Computed values

Compound & Symmetry & Case & observed & Theory & Remark & Formation energy per atom [eV per atom] \\
\hline
EuIr$_2$Si$_2$ & #139 & - & - & SevenNet-l3i5 (machine-learned potential) & - & -0.97 \\
Sr$_6$Ca$_6$SnSi$_5$ & #174 & - & - & PET-MAD-S 1.6 (machine-learned potential) & - & -0.56 \\
SnGeTe2S2 & C2 & - & - & DFT (PBEsol) & - & -0.16 \\
BaCF & #12 & - & - & PBEsol+D3 & doubtful: it includes the strain energy of another functional's geometry & -1.95 \\
MnS$_5$F & #1 & - & - & DFT-LDA & doubtful: it includes the strain energy of another functional's geometry & -0.54 \\
Ag4Cu3 & C2/m & - & - & HSE06 hybrid DFT & doubtful: it includes the strain energy of another functional's geometry & 0.06 \\
HfIn2 & Cmmm & - & - & PET-OMat-S (machine-learned potential) & - & -0.14 \\
ZrNb3Ti2Ge4 & Amm2 & - & - & r2SCAN meta-GGA & - & -0.68 \\
ordered Ta$_{0.6}$Nb$_{0.4}$N & #187 & - & - & PET-MAD-S 1.6 (machine-learned potential) & - & -1.36 \\
proustite Ag$_3$AsS$_3$ & - & - & formation enthalpy -121.4 kJ/mol (powder, 298 K, EMF with solid electrolyte) & r2SCAN meta-GGA & - & -0.18 \\
Pd$_3$NiSe$_8$ & #12 & nanosheet, 1 monolayer & - & r2SCAN-L & doubtful: it includes the strain energy of another functional's geometry & -0.25 \\
La$_4$MgIn$_3$ & #166 & - & - & DFT (PBEsol) & - & -0.43 \\
SnSi$_3$C & #8 & - & - & PET-OMAD-S (machine-learned potential) & - & 0.33 \\
MgNbRuAl & F-43m & - & - & HSE06 hybrid DFT & doubtful: it includes the strain energy of another functional's geometry & -0.44 \\
CdZn$_{2}$MgSSeTe$_{2}$ & P1, no. 1 & - & - & DFT (PBEsol) & - & -0.65 \\
Mg$_4$ZnSTeSe$_3$ & #1 & - & - & DFT-LDA & doubtful: it includes the strain energy of another functional's geometry & -1.07 \\
Sr$_3$CaZn$_4$O$_8$ & #6 & - & - & r2SCAN meta-GGA & - & -2.36 \\
TaNb$_3$Pt$_5$ & #44 & - & - & r2SCAN meta-GGA & - & -0.55 \\
Cs$_2$SO$_3$ & #164 & - & Cs2SO3 (phase not stated): formation enthalpy -1134.7 kJ/mol, or -1.9601 eV/atom (single crystal, 298 K) & r2SCAN meta-GGA & - & -1.88 \\
TiSi & #65 & - & TiSi (Pnma): formation enthalpy -143 kJ/mol (mass spectrometry) & DFT-LDA & doubtful: it includes the strain energy of another functional's geometry & -0.62 \\
Sn$_2$Se$_3$ & #62 & - & - & optB86b-vdW & doubtful: it includes the strain energy of another functional's geometry & -0.40 \\
LaScAgGa & #216 & - & - & HSE06 hybrid DFT & doubtful: it includes the strain energy of another functional's geometry & -0.44 \\
La$_2$CuAuIn$_6$ & #38 & - & - & r2SCAN meta-GGA & - & -0.55 \\
SnAg$_2$InBi & #156 & - & - & PET-MAD-S 1.6 (machine-learned potential) & - & 0.06 \\
GaAl$_4$P$_4$As & #44 & - & - & DFT-LDA & doubtful: it includes the strain energy of another functional's geometry & -0.54 \\
SrB$_2$C$_2$ & #127 & - & - & DFT (PBEsol) & - & -0.30 \\
In$_2$Al$_5$GaTe$_3$SeS$_4$ & #8 & - & - & r2SCAN+D4 & doubtful: it includes the strain energy of another functional's geometry & -0.65 \\
NiCu$_6$Ru$_2$ & #71 & - & - & DFT (PBEsol) & - & 0.24 \\
AgBC$_4$P$_4$ & #215 & - & - & r2SCAN meta-GGA & - & 0.94 \\
Ca$_8$ZnCd$_3$Si$_4$ & #221 & - & - & PET-OMat-S (machine-learned potential) & - & -0.35 \\
TiNb$_2$Mo$_3$ & #38 & - & - & HSE06 hybrid DFT & doubtful: it includes the strain energy of another functional's geometry & -0.05 \\
TiWCu & #129 & - & - & rMS-RPBEl & doubtful: it includes the strain energy of another functional's geometry & -0.14 \\